Task: estimate the PET-OMat-S (machine-learned potential) result for VCoSi (F-43m).
Answer: atomic volume 13.3 Å^3/atom
In the lab, VCoSi (Pnma) shows a volume of 12.23 Å³/atom (293 K, diffraction).

Task: estimate the DFT-PBE result for the neutral gallium vacancy (VGa) in In2GaAlP4 (P-42m) (32-atom cell, from the pure elements).
Answer: formation energy 4.46 eV

Task: estimate the PET-OMat-S (machine-learned potential) result for a substitutional aluminum impurity at the tin site (AlSn) in cubic SnP (1 in 16).
Answer: energy of substitution -0.41 eV

Task: estimate the SCAN result for β-Pd2As.
Answer: average DOS within approximately ±0.4 eV of the Fermi level 0.496 states/eV per atom

Q: What does DFT-PBEsol give for the (110) surface of ZrTiS2 (P4mm) (9.8 Å film)?
A: The vacuum work function is 3.33 eV.

Q: What does DFT-r2SCAN give for a neutral Al vacancy (site 2 of 2) in ScAl2InO6 (R3) (40-atom cell)?
A: The average nearest-neighbor outward relaxation at the defect site is 0.205 Å and the largest displacement of a host atom is 0.407 Å.

Task: estimate the DFT-PBEsol result for LiPdGa2 (Fm-3m).
Answer: average DOS within approximately ±0.4 eV of the Fermi level 0.235 states/eV per atom

Q: What does DFT-PBEsol give for NbWO4 (Cmmm) (remark: without LO-TO splitting)?
A: The highest optical phonon frequency at Γ is 700 cm-1.

Task: estimate the PBE+U result for BaSrTiSnO6 (I-4).
Answer: atomic volume 13.6 Å^3/atom

Q: What does r2SCAN+D3(BJ) give for ThSiO4 (I41/amd)?
A: The formation energy from the elements is -3.66 eV atom⁻¹.
When ThSiO4 (I41/amd) is measured, the formation enthalpy is -2117.5 kJ/mol (thorite, 298.15 K).

Task: estimate the DFT-PBE result for Pd substituting for Ni (next to 4 Co, 4 Fe and 4 Ni) in Fe2Co3Ni3 (P-4m2) (8.33% Pd).
Answer: unit-cell parameter a 3.579 Å, c-axis length 7.012 Å, ⟨d⟩ from the doped site to its 12 NNs 2.562 Å and relative variation of the volume per atom 1.430 %

Q: What does WC give for α-Ga2O3?
A: The calculated bandgap is 2.62 eV.
Experiment gives it a band gap of 5.1 eV (α, corundum).

Task: estimate the r2SCAN+D3(BJ)-ATM result for a sheet of rhombohedral WS2 (4 layers) (remark: doubtful).
Answer: conduction band minimum below the vacuum level 3.98 eV

Q: What does DFT-PBE give for a (110) film of LuAuSn (about 7 Å thick)?
A: The vacuum work function is 4.21 eV.

Task: estimate the DFT (LDA) result for Al substituting for Ga (5-fold site) in YPtGa3 (I-4m2) (1 in 15) (remark: doubtful: it includes the strain energy of another functional's geometry).
Answer: energy of substitution -0.07 eV

Q: What does DFT-r2SCAN give for Sn2Ge3SeTe4 (Cm) (remark: doubtful: it includes the strain energy of another functional's geometry)?
A: The formation energy from the elements is -0.13 eV atom⁻¹.

Task: estimate the rev-vdW-DF2 result for a sheet of InS (P63/mmc) (2 layers).
Answer: conduction band minimum below the vacuum level 5.01 eV

Task: estimate the revPBE result for a (010) slab of AuAg (Pmmn) (6.1 Å film) (remark: doubtful: it includes the strain energy of another functional's geometry).
Answer: γ_surf 0.61 J m-2

Task: estimate the MEAM (force field) result for the (010) surface of CoFe (Cmme) (5.9 Å film).
Answer: γ_surf 2.24 J m-2

Task: estimate the GFN1-xTB (tight binding) result for a neutral hydrogen interstitial defect (H(i)) in R8 Ge (under +1% of biaxial strain in the (0001) plane, 32-atom cell).
Answer: average DOS within approximately ±0.4 eV of the Fermi level 0.202 states/eV per atom

Q: What does RPBE give for Lu2AgLiS4 (Pm)?
A: The atomic volume is 23.2 Å^3/atom.

Q: What does DFT-PBEsol give for a neutral Th vacancy in ThSb2 (Cmme) (under +1.5% of biaxial strain in the (110) plane, 24-atom cell, Sb-rich)?
A: The formation energy is 2.60 eV.

Q: What does DFT-r2SCAN give for the (100) surface of SiO2 (I41/amd) (5.3 Å film)?
A: The γ_surf is 1.44 J m-2.
Measurements on SiO2 (amorphous) find a mean surface energy of 0.26 J/m² (296 K, total surface energy (enthalpy), heat of solution).

Q: What does DFT-PBEsol give for 2H-CuScO2?
A: The unit-cell parameter a is 3.199 Å, the c-axis length is 11.36 Å, the theoretical density is 4.635 g/cm3, the average nearest-neighbour interatomic distance is 1.898 Å and the minimum interatomic distance is 1.829 Å.
When it is measured, a = 3.215, c = 11.386 Å (290 K, diffraction).